Calculated properties

SrCuAs, (11-20) thin film, film thickness ~8 Å, plane indexed on the ordered lattice, P replacing the outermost As atoms by DFT-PBEsol -> electron affinity (EA) 2.89 eV
NaCuC2(110) slab in P4/mmm, 7.9 Å thin film by PBEsol+D3(BJ) -> electron affinity (EA) 3.78 eV
InGaS2 in C2/c, (001) surface, 11.9 Å film by hybrid DFT (HSE06) -> electron affinity (EA) 3.52 eV
tungstenite (tungsten disulfide) in P63/mmc, 2D sheet, 3-layer by HSE06@PBE -> electron affinity (EA) 3.63 eV [experiment: WS2 (R3m): electron affinity 3.62 eV (film, 1 layer, inverse photoemission with UPS)]
calcium diselenite (CaSe2O5) in C2/c, (001)-oriented surface, 10.7 Å thin film by BEEF-vdW -> electron affinity (EA) 3.10 eV
Y2CF2(11-20) slab in P-3m1, 7.3 Å thin film by DFT (r2SCAN) -> electron affinity (EA) 1.60 eV
MgBe2Te3(010) slab in Cc, 18.9 Å thin film by PBEsol+D3(BJ) -> electron affinity (EA) 3.37 eV
CdTe in Pbca, (010) surface, 9.2 Å film by r²SCAN+rVV10 -> electron affinity (EA) 3.53 eV [experiment: CdTe (F-43m): electron affinity 4.28 eV (p-type)]
ZrTiTe3(010) slab in P21/m, 7.6 Å thin film by vdW-DF3-opt2 -> electron affinity (EA) 4.73 eV
YScIn2N4(110) slab in P4mm, 7.0 Å thin film by HSE12s -> electron affinity (EA) 2.66 eV
Ca2AgAuAs2(11-20) slab in P-6m2, 4.4 Å thin film by r²SCAN+SOC -> electron affinity (EA) 3.38 eV
NaYTl2Cl6(11-20) slab in R-3, 3.8 Å thin film by DFT-PBEsol -> electron affinity (EA) 3.40 eV
Cs3VO2S2(100) slab in Imm2, 16.3 Å thin film by HISS -> electron affinity (EA) 1.30 eV
In2Al2NP3(11-20) slab in P3m1, 9.6 Å thin film by DFT (r2SCAN) -> electron affinity (EA) 4.33 eV
CsTiO6I in P312, (11-20) surface, 7.8 Å film by hybrid DFT (HSE06) -> electron affinity (EA) 4.69 eV
Y2LuScO6 in P-6m2, (11-20) surface, 3.6 Å film by HSEsol+SOC -> electron affinity (EA) 1.72 eV
B2NP(110) slab in Pmc21, 7.5 Å thin film by HLE17 -> electron affinity (EA) 4.83 eV
Zn3STe2(100) slab in Imm2, 12.4 Å thin film by WC -> electron affinity (EA) 3.39 eV
Pb5SnTe6(010) slab in C2/m, 20.4 Å thin film by BEEF-vdW -> electron affinity (EA) 4.21 eV
RbNaMgO2(001) slab in C2/c, 9.3 Å thin film by DFT-PBEsol -> electron affinity (EA) 1.80 eV
LaNiBi(110) slab in F-43m, 11.7 Å thin film by HSEsol -> electron affinity (EA) 3.17 eV
SnSi2Ge3(110) slab in Cmc21, film thickness: 7.9 Å, termination: H by DFT (LDA) -> electron affinity (EA) 3.08 eV
Y2Se3 in R-3c, (0001) surface, 9.6 Å film by hybrid DFT (HSE06) -> electron affinity (EA) 4.32 eV
KGeF2Cl(010) slab in P21/m, 8.8 Å thin film by hybrid DFT (HSE06) -> electron affinity (EA) 1.94 eV